r2SCAN run on KHSe [R3m] finished: mean atomic volume = 25.7 Å³ per atom
PBEsol+U run on BaCo₂F₆ [P3̄1m], +1.6% uniaxial strain along [11-20] finished: theoretical energy band gap = 3.29 eV
PBEsol run on ScGa3Al4N8 [P3m1] finished: reciprocal of the direction-averaged inverse hole effective mass = 0.731 m₀, arithmetic mean of the Voigt and Reuss shear moduli = 90.82 GPa, Hill-averaged Young's modulus = 234.5 GPa, elastic tensor component C11 = 335.4 GPa, elastic tensor component C12 = 124.9 GPa
MACE-MPA-0 (machine-learned potential) run on MgYIr₂Ga₂ [P3̄m1] finished: heat of formation = -0.66 eV per atom
r2SCAN+D3(BJ) run on Sb2Ga2Al3As7 [R3m] finished: heat of formation = -0.21 eV per atom
HSE06 run on PtPd₂Cd [P4/mmm] (remark: without LO-TO splitting) finished: highest-frequency Γ mode without LO–TO splitting = 200 cm⁻¹
r2SCAN+D3(BJ) run on BiSBr [P3m1] finished: theoretical energy band gap = 1.96 eV; vs measured: BiSBr (Pnma): band gap 1.95 eV (experimental value quoted from Springer Materials)
HSE06 run on ordered Cd₀.₅Zn₀.₅Te [P3m1] finished: theoretical energy band gap = 1.66 eV